Crystal  Symmetry  Functional  Result  experiment
orthorhombic ZnInAlO₄  Cmcm, #63  the study of doping limits (r²SCAN, against HSE06's band edges)  n-type pinning energy below the CBM -0.22 eV; Fermi-level limit for hole doping, measured upward from the top of the valence band 1.13 eV  -
monoclinic Ga₃AsTe₂Se  Cm, #8  r²SCAN+rVV10  V/N 27 Å^3/atom  -
wurtz-stannite Cu₂MgSiSe₄  -  HSEsol  V/N 22 Å^3/atom  volume 21.98 Å³/atom (293 K, diffraction)
beta-InSe  P63/mmc  LDA  V/N 28 Å^3/atom  -